Relaxed structures from a DFT study of Se on O's site in HfO2 (P42/nmc)

They can include metastable forms and reference structures, such as a clean host or a free molecule. Learned potentials proposed many of the starting structures, and made any amorphous part.

A periodic cell (Hf20O39Se, charge +2), relaxed in DD-RSH-CAM with forces of up to 0.23 eV/Å left:
60
Lattice="3.5764 7.1528 -5.2019 3.5764 7.1528 5.2019 7.1528 -3.5764 -5.2019" pbc="T T T"
O 9.533 2.559 -7.875
O 8.003 4.521 -7.671
Hf 6.294 4.397 -6.5
Hf 9.783 4.446 -6.469
Hf 9.93 7.982 -6.317
O 6.709 6.217 -5.747
O 6.013 2.59 -5.621
O 9.997 2.716 -5.363
O 9.811 6.184 -5.353
O 6.325 -0.766 -5.297
O 13.306 9.818 -5.319
O 4.494 4.515 -5.075
O 8.051 4.336 -5.043
O 8.175 8.092 -5.047
O 8.137 1.137 -4.879
O 11.49 8.054 -4.828
Se 4.813 8.003 -4.712
Hf 4.482 2.596 -4.04
Hf 7.923 6.213 -4
Hf 7.962 9.845 -3.97
Hf 11.504 9.97 -4.019
Hf 11.572 6.331 -3.842
Hf 7.964 -0.434 -3.747
Hf 8.187 2.839 -3.728
Hf 4.126 5.884 -3.647
O 6.264 2.932 -3.074
O 6.109 5.88 -3.121
O 9.793 9.681 -2.941
O 6.225 9.994 -2.86
O 9.792 6.085 -2.783
O 6.341 -0.901 -2.67
O 10.019 2.904 -2.728
O 4.79 0.983 -2.521
O 7.85 7.894 -2.492
O 8.16 11.695 -2.468
O 4.222 4.279 -2.386
O 8.006 4.487 -2.372
O 8.094 1.089 -2.264
O 4.425 7.776 -2.289
O 11.553 7.723 -2.183
Hf 3.069 0.932 -1.459
Hf 6.112 4.448 -1.485
Hf 9.651 7.995 -1.444
Hf 6.449 11.709 -1.343
Hf 2.526 4.523 -1.17
Hf 9.634 4.545 -1.226
Hf 6.162 8.103 -1.218
O 6.065 6.234 -0.468
O 6.395 2.734 -0.373
O 2.85 2.729 -0.34
O 6.281 9.952 -0.313
O 7.907 7.96 0.123
O 4.551 4.415 0.184
O 8.074 4.612 0.19
O 4.54 8.11 0.367
Hf 4.584 6.193 1.135
Hf 8.162 6.314 1.357
O 6.302 6.586 2.168
O 6.221 9.471 2.201
O 4.559 8.075 3.888

A periodic cell (Hf20O39Se, charge +1, net moment 1 μB), relaxed in DD-RSH-CAM:
60
Lattice="3.5764 7.1528 -5.2019 3.5764 7.1528 5.2019 7.1528 -3.5764 -5.2019" pbc="T T T"
O 9.524 2.531 -7.889
O 7.983 4.484 -7.669
Hf 6.289 4.391 -6.484
Hf 9.728 4.438 -6.473
Hf 9.892 7.938 -6.272
O 6.72 6.219 -5.8
O 6.094 2.586 -5.585
O 10.008 2.739 -5.366
O 6.334 -0.78 -5.297
O 9.803 6.136 -5.32
O 13.316 9.809 -5.328
O 8.033 4.337 -5.017
O 4.52 4.527 -5.037
O 8.17 8.072 -5.028
O 8.203 1.099 -4.825
O 11.486 7.987 -4.766
Se 4.879 8.029 -4.735
Hf 4.509 2.605 -4.055
Hf 7.898 6.244 -4.016
Hf 7.949 9.836 -3.981
Hf 11.501 9.927 -4.027
Hf 7.917 -0.463 -3.724
Hf 8.127 2.817 -3.721
Hf 11.531 6.248 -3.69
Hf 4.142 5.92 -3.63
O 6.136 5.91 -3.092
O 2.733 2.476 -3.04
O 6.245 2.953 -3.038
O 9.785 9.67 -2.929
O 6.2 10.053 -2.912
O 9.66 6.208 -2.766
O 6.291 -0.937 -2.652
O 9.948 2.787 -2.743
O 4.768 0.974 -2.51
O 7.804 7.982 -2.497
O 8.163 11.708 -2.416
O 4.277 4.382 -2.315
O 8.047 4.441 -2.341
O 8.028 1.051 -2.226
O 4.386 7.746 -2.221
O 11.537 7.708 -2.102
Hf 2.963 0.95 -1.55
Hf 6.157 4.458 -1.433
Hf 9.605 7.997 -1.449
Hf 9.723 4.523 -1.261
Hf 6.425 11.691 -1.341
Hf 2.544 4.53 -1.165
Hf 6.146 8.084 -1.21
O 2.958 2.737 -0.414
O 6.382 2.704 -0.351
O 6.132 6.241 -0.429
O 6.391 9.923 -0.38
O 7.956 7.958 0.116
O 8.084 4.574 0.195
O 4.592 4.452 0.252
O 4.612 8.125 0.393
Hf 4.553 6.23 1.199
Hf 8.149 6.281 1.319
O 6.328 6.564 2.136
O 4.481 8.23 3.211

A periodic cell (Hf20O39Se), relaxed in DD-RSH-CAM with forces of up to 0.14 eV/Å left:
60
Lattice="3.5764 7.1528 -5.2019 3.5764 7.1528 5.2019 7.1528 -3.5764 -5.2019" pbc="T T T"
O 9.862 2.504 -8.088
O 8.242 4.522 -7.653
Hf 6.452 4.499 -6.636
Hf 9.925 4.401 -6.43
O 9.684 6.237 -5.632
O 9.773 2.581 -5.531
O 6.217 2.77 -5.484
O 6.245 6.154 -5.368
O 7.956 0.868 -4.974
O 8.069 4.438 -5.05
O 7.977 8.003 -5.001
O 11.449 7.969 -4.892
O 4.242 4.387 -4.781
Hf 8.004 2.721 -3.962
Hf 8.014 6.23 -4.002
Hf 8.147 9.754 -3.991
Hf 11.676 9.806 -3.998
Hf 11.645 6.203 -3.898
Hf 4.462 2.587 -3.792
Hf 4.596 5.925 -3.657
Hf 8.312 -0.607 -3.626
O 9.78 6.009 -3.077
O 6.342 -0.569 -3.045
O 9.803 2.825 -3.016
O 6.269 2.472 -2.935
O 9.874 9.964 -2.869
O 2.656 2.694 -2.767
O 6.306 6.301 -2.709
O 6.519 9.985 -2.697
O 7.829 4.376 -2.464
O 8.116 8.068 -2.45
O 8.184 0.944 -2.278
O 4.439 0.959 -2.341
O 11.516 7.949 -2.336
O 4.512 4.386 -2.194
O 4.555 8.294 -2.166
O 8.109 11.959 -2.115
Hf 9.683 4.443 -1.619
Hf 6.299 0.876 -1.378
Hf 2.717 0.843 -1.294
Hf 2.555 4.408 -1.321
Hf 6.371 8.07 -1.289
Hf 9.786 8.122 -1.259
Hf 6.368 11.591 -1.168
Hf 6.256 4.538 -1.09
O 9.355 6.283 -0.598
O 9.415 2.647 -0.457
O 6.188 2.639 -0.287
O 6.216 6.368 -0.165
O 6.133 9.78 -0.167
O 2.749 2.728 -0.138
O 8.018 8.126 0.227
O 7.852 4.464 0.269
O 4.292 8.008 0.324
Se 0.532 0.903 0.364
O 4.618 4.488 0.431
Hf 8.169 6.256 1.216
Hf 4.56 6.277 1.415
O 6.405 6.282 2.402
O 4.53 8.008 2.824

A periodic cell (Hf20O39Se, charge -1, net moment 1 μB), relaxed in DD-RSH-CAM:
60
Lattice="3.5764 7.1528 -5.2019 3.5764 7.1528 5.2019 7.1528 -3.5764 -5.2019" pbc="T T T"
O 9.854 2.494 -8.113
O 8.246 4.51 -7.638
Hf 6.461 4.506 -6.623
Hf 9.911 4.386 -6.418
O 9.663 2.561 -5.564
O 9.772 6.229 -5.65
O 6.25 2.784 -5.49
O 6.228 6.161 -5.302
O 8.091 7.97 -5.072
O 7.939 0.803 -4.991
O 8.071 4.466 -5.029
Se 7.571 -2.671 -4.869
O 11.474 7.975 -4.909
O 4.208 4.414 -4.733
Hf 8.005 2.687 -3.976
Hf 7.988 6.256 -3.979
Hf 8.141 9.718 -4.021
Hf 11.652 9.819 -4.003
Hf 11.608 6.182 -3.944
Hf 4.425 2.608 -3.773
Hf 8.376 -0.697 -3.627
Hf 4.63 5.994 -3.642
O 6.346 -0.578 -3.064
O 9.763 5.981 -3.099
O 6.249 2.407 -2.981
O 9.816 2.824 -3.047
O 9.843 10.004 -2.869
O 2.616 2.724 -2.777
O 6.343 6.222 -2.61
O 6.596 10.056 -2.639
O 8.15 8.043 -2.505
O 4.4 0.97 -2.351
O 7.797 4.291 -2.441
O 11.472 7.968 -2.374
O 8.198 0.918 -2.313
O 4.503 4.396 -2.17
O 4.554 8.253 -2.166
O 8.11 12.05 -2.026
Hf 9.658 4.426 -1.665
Hf 6.297 0.874 -1.412
Hf 2.512 4.411 -1.368
Hf 6.408 8.085 -1.349
Hf 2.698 0.848 -1.218
Hf 9.793 8.12 -1.233
Hf 6.242 4.586 -1.052
Hf 6.344 11.606 -1.138
O 9.279 6.281 -0.637
O 9.327 2.671 -0.492
O 6.194 2.644 -0.31
O 2.795 2.741 -0.152
O 6.11 9.755 -0.166
O 6.215 6.43 -0.119
O 8.04 8.165 0.198
O 7.791 4.493 0.323
O 4.23 7.963 0.34
O 4.645 4.503 0.48
Hf 8.167 6.291 1.22
Hf 4.602 6.282 1.468
O 6.429 6.272 2.453
O 4.546 8.02 2.823

A periodic cell (Hf20O39Se, charge -2), relaxed in DD-RSH-CAM with forces of up to 0.27 eV/Å left:
60
Lattice="3.5764 7.1528 -5.2019 3.5764 7.1528 5.2019 7.1528 -3.5764 -5.2019" pbc="T T T"
O 9.711 2.451 -8.09
O 8.25 4.513 -7.647
Hf 6.503 4.557 -6.616
Hf 9.963 4.287 -6.441
O 9.63 6.191 -5.701
O 9.502 2.564 -5.47
O 6.159 2.815 -5.52
O 6.47 6.267 -5.524
O 8.011 4.433 -4.992
O 8.095 8.091 -5.049
O 7.824 0.843 -4.884
O 4.238 4.535 -4.77
O 11.305 7.968 -4.812
Hf 8.074 6.281 -4.111
Hf 11.61 9.866 -4.075
Hf 8.193 9.793 -3.981
Hf 4.527 2.669 -3.902
Hf 8.034 2.702 -3.917
Hf 11.671 6.226 -3.848
Hf 8.295 -0.66 -3.666
Hf 4.524 6.001 -3.312
O 6.367 -0.651 -3.053
O 9.773 5.928 -3.109
O 6.291 2.262 -3.034
O 9.86 2.749 -2.971
O 9.918 9.925 -2.879
O 2.718 2.617 -2.834
O 6.428 6.284 -2.703
O 6.533 9.947 -2.741
O 8.178 8.083 -2.491
O 4.461 0.854 -2.408
O 7.809 4.234 -2.392
O 4.633 4.063 -2.325
O 8.216 0.835 -2.219
O 11.586 7.759 -2.228
O 4.588 8.251 -2.238
O 8.166 11.861 -2.2
Hf 9.654 4.447 -1.597
Hf 2.753 0.935 -1.358
Hf 6.304 0.872 -1.39
Hf 2.806 4.486 -1.32
Hf 6.439 8.097 -1.342
Hf 9.869 8.121 -1.247
Hf 6.445 11.635 -1.204
Hf 6.196 4.684 -1.11
O 9.389 6.265 -0.607
O 9.322 2.633 -0.495
O 6.211 2.715 -0.332
O 2.756 2.726 -0.163
O 6.138 9.819 -0.21
O 6.294 6.474 -0.098
O 8.064 8.139 0.163
Se 0.615 0.772 0.308
O 4.522 4.528 0.343
O 7.833 4.535 0.262
O 4.243 8.018 0.313
Hf 8.171 6.325 1.229
Hf 4.593 6.32 1.386
O 6.382 6.244 2.348
O 4.543 8.015 2.794

A periodic cell (Hf20O39Se, charge -3, net moment 1 μB), relaxed in DD-RSH-CAM with forces of up to 0.29 eV/Å left:
60
Lattice="3.5764 7.1528 -5.2019 3.5764 7.1528 5.2019 7.1528 -3.5764 -5.2019" pbc="T T T"
O 9.616 2.687 -8.021
O 8.198 4.671 -7.612
Hf 6.469 4.58 -6.616
Hf 9.933 4.292 -6.447
O 9.653 6.206 -5.689
O 6.51 6.277 -5.555
O 6.169 2.821 -5.531
O 9.588 2.565 -5.404
O 8.107 8.093 -5.057
O 8.027 4.428 -4.992
O 7.823 0.852 -4.902
O 11.351 7.961 -4.849
O 4.22 4.488 -4.749
Hf 8.058 6.287 -4.107
Hf 11.584 9.849 -4.09
Hf 8.188 9.795 -4.006
Hf 4.539 2.635 -3.883
Hf 8.061 2.701 -3.919
Hf 11.648 6.214 -3.862
Hf 8.294 -0.679 -3.713
Hf 4.449 5.885 -3.243
O 6.373 -0.655 -3.077
O 6.324 2.205 -3.068
O 9.755 5.935 -3.096
O 2.705 2.585 -2.863
O 9.853 2.747 -2.926
O 9.911 9.972 -2.891
O 6.532 9.927 -2.769
O 6.423 6.298 -2.725
O 8.204 8.088 -2.502
O 4.463 0.839 -2.409
O 7.821 4.222 -2.389
O 11.578 7.803 -2.29
O 8.227 0.806 -2.239
O 4.71 3.911 -2.242
O 4.578 8.26 -2.189
O 8.135 11.865 -2.176
Hf 9.662 4.451 -1.553
Hf 6.315 0.862 -1.406
Hf 2.731 0.957 -1.366
Hf 2.838 4.531 -1.403
Hf 6.449 8.087 -1.376
Hf 9.885 8.121 -1.241
Hf 6.417 11.615 -1.195
Hf 6.209 4.686 -1.126
O 9.433 6.268 -0.585
O 9.336 2.625 -0.473
O 6.25 2.695 -0.334
O 2.751 2.731 -0.183
O 6.122 9.792 -0.23
O 6.286 6.49 -0.113
O 8.075 8.135 0.149
Se 0.674 0.684 0.344
O 7.86 4.538 0.263
O 4.204 8.02 0.331
O 4.569 4.521 0.363
Hf 8.147 6.322 1.252
Hf 4.539 6.318 1.36
O 6.321 6.285 2.325
O 4.506 8.048 2.815

A periodic cell (Hf20O39Se, charge -2), relaxed in DD-RSH-CAM with forces of up to 0.36 eV/Å left:
60
Lattice="3.5764 7.1528 -5.2019 3.5764 7.1528 5.2019 7.1528 -3.5764 -5.2019" pbc="T T T"
O 9.499 2.587 -7.863
O 7.943 4.526 -7.707
Hf 9.668 4.452 -6.555
Hf 6.287 4.535 -6.474
Hf 9.865 7.908 -6.335
O 5.791 2.7 -5.804
O 6.755 6.302 -5.695
O 9.755 6.107 -5.371
O 13.244 9.773 -5.362
O 9.978 2.799 -5.288
O 7.757 1.262 -5.095
O 7.973 4.286 -5.082
O 4.506 4.617 -4.997
O 8.175 8.192 -5.003
O 11.459 7.959 -4.846
Se 4.708 8.007 -4.717
Hf 4.55 2.677 -4.056
Hf 11.495 9.888 -4.113
Hf 7.96 6.276 -3.952
Hf 8.13 -0.336 -3.888
Hf 7.803 9.882 -3.816
Hf 8.319 2.751 -3.741
Hf 11.684 6.239 -3.732
Hf 4.17 5.952 -3.517
O 6.306 2.975 -3.169
O 6.184 5.883 -3.057
O 9.773 9.602 -3.084
O 2.833 2.539 -2.919
O 9.748 6.3 -2.843
O 6.392 -0.948 -2.745
O 10.086 2.888 -2.638
O 6.09 9.757 -2.636
O 4.712 0.92 -2.457
O 8.145 4.477 -2.415
O 7.823 7.92 -2.438
O 8.121 11.604 -2.412
O 8.01 1.093 -2.295
O 4.305 4.41 -2.202
O 11.64 7.747 -2.196
O 4.371 7.559 -1.988
Hf 2.851 0.973 -1.496
Hf 6.266 4.459 -1.451
Hf 9.735 8.044 -1.466
Hf 6.34 11.694 -1.373
Hf 9.84 4.56 -1.281
Hf 2.548 4.577 -1.051
Hf 6.147 8.118 -1.128
O 6.586 2.677 -0.557
O 6.256 6.21 -0.362
O 2.707 2.779 -0.212
O 9.821 6.396 -0.184
O 6.284 9.984 -0.215
O 4.765 4.347 0.229
O 8.113 4.569 0.179
O 7.912 8.021 0.209
O 4.718 8.057 0.479
Hf 4.545 6.114 1.204
Hf 8.148 6.3 1.286
O 6.269 6.453 2.268
O 4.504 8.376 3.031

A periodic cell (Hf20O39Se, charge -4), relaxed in DD-RSH-CAM:
60
Lattice="3.5764 7.1528 -5.2019 3.5764 7.1528 5.2019 7.1528 -3.5764 -5.2019" pbc="T T T"
O 9.877 2.462 -8.1
O 8.251 4.371 -7.591
Hf 6.493 4.498 -6.59
Hf 9.949 4.299 -6.438
O 10.131 6.175 -5.797
O 9.599 2.49 -5.557
O 6.316 2.785 -5.456
O 6.214 6.153 -5.326
O 8.199 4.532 -5.07
O 8.249 7.804 -5.148
O 7.921 0.733 -5.026
Se 7.558 -2.738 -4.893
O 11.462 8.044 -4.909
Hf 11.574 6.168 -4.073
Hf 8.12 9.572 -4.057
Hf 7.984 2.774 -3.984
Hf 11.656 9.869 -3.973
Hf 7.772 6.176 -3.826
Hf 4.583 2.815 -3.71
Hf 8.416 -0.767 -3.647
Hf 4.742 5.893 -3.647
O 9.731 5.95 -3.19
O 6.324 -0.59 -3.139
O 9.83 2.811 -3.029
O 6.353 2.3 -2.928
O 2.607 2.841 -2.917
O 9.791 9.995 -2.833
O 6.659 10.109 -2.661
O 8.206 8.004 -2.524
O 8.208 0.837 -2.356
O 4.387 1.012 -2.386
O 7.827 4.311 -2.391
O 6.302 6.229 -2.36
O 11.409 7.995 -2.417
O 4.557 8.238 -2.219
O 4.479 4.348 -2.071
O 8.129 12.114 -1.947
Hf 9.722 4.478 -1.724
Hf 6.315 0.84 -1.413
Hf 2.451 4.381 -1.449
Hf 6.427 8.147 -1.434
Hf 9.799 8.145 -1.221
Hf 6.289 11.67 -1.169
Hf 2.743 0.822 -1.105
Hf 6.222 4.627 -0.937
O 9.235 6.3 -0.665
O 9.21 2.754 -0.535
O 6.176 2.643 -0.304
O 5.911 9.76 -0.334
O 2.866 2.75 -0.209
O 6.238 6.527 -0.005
O 8.049 8.312 0.158
O 7.729 4.57 0.433
O 4.172 7.848 0.353
O 7.507 11.588 0.454
O 4.716 4.494 0.573
Hf 8.125 6.469 1.193
Hf 4.663 6.268 1.542
O 6.503 6.233 2.525
O 4.622 8.049 2.797
